According to GGA-PBE, the (001) surface of MnCu5 (space group #10) (d_slab = 19.0 Å) has a calculated band gap of 0.00 eV.
At the LDA level, a sheet of rhombohedral CrCl3 (space group R-3) (1 layer) shows an electron affinity of 5.13 eV.
According to PET-MAD-S 1.6 (machine-learned potential), the (010) surface of TiAl2 (space group #65) (d_slab = 6.1 Å) has a specific surface energy of 1.73 J/m².
At the LDA level, a neutral Ge vacancy (site 1 of 2) in GeSi4 (space group R3m) (30-atom cell) shows a calculated energy separation between the highest filled and lowest empty states of 0.000 eV.
At the r²SCAN level, SrHg2Si2 (space group #44) (biaxially strained by -1.2% in the ordered crystal's own (001) plane) shows a density of states within about 0.4 eV of the Fermi energy of 0.282 states/eV per atom.
At the GGA-PBEsol level, Ru3Ni (space group #47) shows an average volume per atom of 12.7 A^3/atom.
At the PW91 level, the (11-20) surface of Ga2CO (space group #156) (d_slab = 6.6 Å) shows a density of states within about 0.2 eV of the Fermi energy of 0.063 states/eV per atom.
At the MACE-MPA-0 (machine-learned potential) level, Sr2ZrTiO6 (space group I4/m) shows an average volume per atom of 13.3 A^3/atom.
According to LDA, ordered Mg0.375Cd0.625S (space group #6) has an electron effective mass m* of 0.17 m₀.
According to PBE+D4, the (110) surface of cubic InN (d_slab = 5.3 Å) has a calculated min. direct gap of 0.786 eV. In the lab, bulk InN (zincblende, F-43m) shows a band gap of 0.61 eV (direct).
According to r²SCAN, a (111) surface slab of HfIr3 (thickness ≈ 9 Å, Zr substituted for the outermost Hf) has a workfunction of 4.76 eV.
At the SevenNet-0 (machine-learned potential) level, CsPbI2Br (space group #123) shows an average volume per atom of 49.3 A^3/atom. When CsPbI2Br (P21/m) is measured, the volume is 48.16 Å³/atom (295 K, diffraction).
According to SCAN, LaIr3 (space group #166) (remark: doubtful: it includes the strain energy of another functional's geometry) has a ΔH_f of -0.59 eV/atom.
At the GFN1-xTB (tight binding) level, oxygen at a substitutional site (site 2 of 2) in C (space group #166) (substituted fraction x = 1/64) shows a calculated energy separation between the highest filled and lowest empty states of 0.000 eV.
At the GGA-PBE level, hexagonal Ni3N shows a lattice parameter a of 4.614 Å and a lattice parameter c of 4.301 Å. When it is measured, a = 4.622, c = 4.306 Å.
According to RPBE, a neutral gallium-on-phosphorus antisite in GaAlPSb (space group #160) (28 atoms per supercell) has a density of states within about 0.4 eV of the Fermi energy of 0.217 states/eV per atom.
At the HSE06@PBE level, GaAl2P3 (space group #119) shows a calculated band gap of 2.32 eV.
According to RPBE, a 2D form of In6TeS5 (remark: doubtful) has an E_vac − E_VBM of 6.18 eV.
According to r²SCAN, the (111) surface of AuCu3-type LaPd3 (d_slab = 9.6 Å) has a workfunction of 3.50 eV.
At the GGA-PBEsol level, sulfur at the antimony position in ordered InP0.5Sb0.5 (space group #156) (S doping level: 11.1%) shows a lattice parameter a of 4.365 Å, a lattice parameter c of 7.158 Å, an average distance from the dopant site to its 4 nearest neighbors of 2.657 Å and a volume change per atom of -1.027 %.
According to GGA-PBE, the (001) surface of monoclinic NiP2 (d_slab = 7.3 Å) (remark: doubtful: it includes the strain energy of another functional's geometry) has a specific surface energy of 1.62 J/m².
According to GGA-PBE, gamma-Nb5Si3 has a density of states within about 0.4 eV of the Fermi energy of 0.706 states/eV per atom.
At the GGA-PBEsol level, a neutral vacancy on the germanium sublattice (site 2 of 2) in Si2CGe (space group #160) (32 atoms per supercell) (remark: doubtful: the average over energy may be far from the value at the Fermi level itself, and can even change the other way) shows a density of states within about 0.4 eV of the Fermi energy of 0.183 states/eV per atom.
According to MACE-MPA-0 (machine-learned potential), the (110) surface of SiO2 (space group #82) (d_slab = 18.8 Å) (remark: doubtful) has a specific surface energy of 1.56 J/m². In the lab, SiO2 (amorphous) shows a mean surface energy of 0.26 J/m² (siloxane (Si-O-Si) surface).
According to HSE06@PBE, a neutral indium-on-gallium antisite in InGaO3 (space group #148) (40 atoms per supercell) has a calculated largest eigenvalue gap in the neighborhood of the Fermi level of 2.978 eV and a calculated energy separation between the highest filled and lowest empty states of 2.978 eV. Experimentally, undoped InGaO3 (β-Ga2O3 type, C2/m) has a band gap of 3.3 eV (approximate).
According to PET-OMat-S (machine-learned potential), HfZrO4 (space group P21/c) has an average volume per atom of 12.9 A^3/atom.
At the GGA-PBEsol level, a neutral vacancy on the nitrogen sublattice in ordered Sc0.75Al0.25N (space group #215) (32 atoms per supercell) (remark: doubtful) shows a net spin magnetic moment per cell of 0.397 Bohr magnetons and a largest atomic spin magnetic moment of 0.039 Bohr magnetons.
At the RPBE level, Pb3Cd3SeS2Te3 (space group #8) shows an average volume per atom of 29.6 A^3/atom.
According to LDA, the (010) surface of Si2GeN4 (space group #11) (d_slab = 4.4 Å) has an electron affinity of 5.45 eV.
At the MACE-MPA-0 (machine-learned potential) level, Ta3Nb4VC6N2 (space group Cm) shows a bulk elastic modulus of 295 GPa.
At the GGA-PBE level, Ba4Sn2TiNbO12 (space group #139) shows an average volume per atom of 14.4 A^3/atom.
At the GGA-PBE level, the (11-20) surface of YScInN3 (space group #156) (d_slab = 6.7 Å) shows a calculated band gap of 0.89 eV.